Cd₂YCP (P4mm, #99) by DFT-r2SCAN → volume 20.2 Å³/atom
Pb₂TiSnO₆ (P4mm, #99) by MACE-MPA-0+D3(BJ) (machine-learned potential) → volume 13.2 Å³/atom
Ba₃SnTi₂O₉ (P4/mmm, #123), uniaxially strained by -0.8% along [001] by rigid-ion Morse (force field) → volume 13.2 Å³/atom
Sn2OF2 (C2/m), +0.8% biaxial strain in the (100) plane by rev-vdW-DF2 (remark: doubtful: the cell may not be fully relaxed) → volume 18.9 Å³/atom; vs experiment: unstrained Sn2OF2 (C2/m): volume 18.87 Å³/atom (diffraction)
cubic SrTiO₃ (Pm3̄m, #221), under biaxial strain of +2.4% in the (110) plane by DFT-PBEsol → volume 12.2 Å³/atom; vs experiment: unstrained SrTiO3 (Pm-3m): volume 11.85 Å³/atom (diffraction)
delafossite AgTaN₂, under biaxial strain of +1% in the (0001) plane by DFT-PBE → volume 13.9 Å³/atom
Si₆GeSn₅ (P3m1, #156), under biaxial strain of -3% in the (0001) plane by MS2 → volume 24.7 Å³/atom
In₃GaSe₃S (P3m1, #156), under biaxial strain of -1% in the (0001) plane by r2SCAN+D3(BJ) → volume 27.2 Å³/atom
PdO₂ (P4₂/mnm, #136), pressure: 2 GPa by DFT-PBE → volume 11.1 Å³/atom
V₂AlC MAX phase by PET-OMat-S (machine-learned potential) → volume 12.0 Å³/atom
GaAl₃As₄ (Cc, #9) by PET-OMAD-S (machine-learned potential) → volume 22.9 Å³/atom
Li2MgMn3O8 (R-3m) by DFT-PBE → volume 10.1 Å³/atom